Calculations on RuRhPtAl3 [Amm2] (-1.5% biaxial strain in the (001) plane) with HSE06 yield a density of states within about 0.2 eV of the Fermi level of 0.149 states/eV per atom, an energy relative to the unstrained cell of 8.118 meV/atom and a mean in-plane stress, positive in tension of -6.535 GPa.

Calculations on Hf2TiS2Se4 [P3m1] (-3% biaxial strain in the (0001) plane) with MGGAC yield a density of states within about 0.2 eV of the Fermi level of 0.073 states/eV per atom.

Calculations on PbZn4SeTe4 [R3m] with LDA yield a volume of 28.3 Å³ per atom.

With r²SCAN, we obtain for CdO [F-43m] (at 9 GPa) (remark: without LO-TO splitting) a top optical phonon of 393 cm⁻¹. Experiment gives CdO (rocksalt, Fm-3m) at ambient pressure a highest zone-centre phonon of 262 cm⁻¹ (infrared measurements).